Formula & Symmetry & System & Theory & Remark & Volume per atom [A^3/atom] & lab value \\
\hline
AsGa$_{4}$N$_{3}$ & P3m1 & +1.5% isotropic strain within the (10$\bar{1}$0) plane & r²SCAN & - & 14.0 & - \\
MnRh2Al3 & P4/mmm & +2% biaxial strain in the (110) plane & MS1 & - & 13.3 & - \\
Ta-Ru-Rh-Al compound TaRu$_{3}$RhAl$_{3}$ & Amm2 & - & r²SCAN & - & 13.9 & - \\
ordered Zn$_{0.5}$Cd$_{0.5}$AsP & P1 & - & DFT-LDA & - & 20.7 & - \\
ordered Mg$_{0.8}$Zn$_{0.2}$O & Immm & -3% isotropic strain within the (010) plane & DFT-LDA & - & 8.8 & - \\
Ge3SSeTe & No. 8 & - & PBE0-1/3 & doubtful: it relaxed to a cell whose proportions differ from the given one's by over 8% & 24.4 & - \\
CaGe & Cmcm & - & r²SCAN & - & 24.6 & - \\
CaMg3Se4 & Cm & at 2 GPa & HSEsol & - & 24.8 & - \\
CF$_{5}$NS$_{2}$ & P$\bar{1}$ & at 2 GPa & HSE06+D3(BJ) & - & 13.4 & CF5NS2 (P-1) at ambient pressure: volume 15.72 Å³/atom (diffraction) \\
iridium nickel germanide (IrNiGe$_{4}$) & P4/mmm & - & MACE-MPA-0 (machine-learned potential) & - & 16.8 & - \\
strontium gallium hydride (SrGaH$_{5}$) & F$\bar{4}$3m & - & DFT-LDA & - & 9.8 & - \\
Rb2MgSiS4 & I-42m & - & PET-OMAD-S (machine-learned potential) & - & 24.7 & - \\
MgNbIrZn & F-43m & - & optB88-vdW & - & 15.9 & - \\
CuKNa$_{4}$O$_{2}$Se & P4/mmm & - & r²SCAN & - & 20.7 & - \\
zirconium tantalum carbide (ZrTa$_{3}$C$_{4}$) & Pm$\bar{3}$m & - & OFR2 & - & 11.5 & - \\
cadmium tin selenide (Cd$_{3}$SnSe$_{4}$) & I$\bar{4}$2m & under uniaxial strain of +1% in the [100] direction & r²SCAN+D3(BJ) & - & 30.7 & - \\
magnesium vanadium oxide (Mg$_{3}$VO$_{4}$) & P2/c & -3.6% isotropic strain within the (100) plane & r²SCAN & - & 8.9 & - \\
CGaOY & P6$_{3}$mc & - & HSE & - & 13.6 & - \\
ordered Ba$_{2.5}$Ca$_{0.5}$SrTa$_{2}$O$_{9}$ & P$\bar{6}$ & - & GGA-PBEsol & - & 16.1 & - \\
zirconium niobium silicide (Zr$_{3}$NbSi$_{4}$) & Pm & - & MACE-MPA-0 (machine-learned potential) & - & 17.0 & - \\
GeSi3C4 & P-4m2 & - & r²SCAN & - & 10.7 & - \\
ordered Ge$_{0.25}$Sn$_{0.625}$Si$_{0.125}$ & Cmm2 & - & HSE & - & 31.6 & - \\
AlAs$_{2}$B$_{4}$P$_{3}$ & R3m & at 6 GPa & revPBE0 & - & 13.6 & - \\
PbLu2O4 & Cmcm & - & GGA-PBEsol & - & 14.3 & - \\